First-principles data

Calculations on cubic CaTiO3 (Pm-3m) (at 8 GPa) with PET-OMAD-S (machine-learned potential) yield a volume of 10.9 Å³ per atom. When CaTiO3 (Pnma) at ambient pressure is measured, the volume is 11.17 Å³/atom (diffraction). Calculations on chalcopyrite copper indium diselenide with DFT-PBE yield a volume of 25.3 Å³ per atom. Experiment gives CuInSe2 (I-42d) a volume of 24.29 Å³/atom (diffraction). With DFT (r2SCAN), we obtain for Li2AuIn (F-43m) a density of states within about 0.2 eV of the Fermi level of 0.293 states/eV per atom and a mean Fermi velocity of 11.06 10⁵ m/s. With HSE06@PBE, we obtain for TaNb₂AsO₁₀ (Pm) (external pressure of 2.5 GPa) a calculated smallest direct gap of 3.625 eV.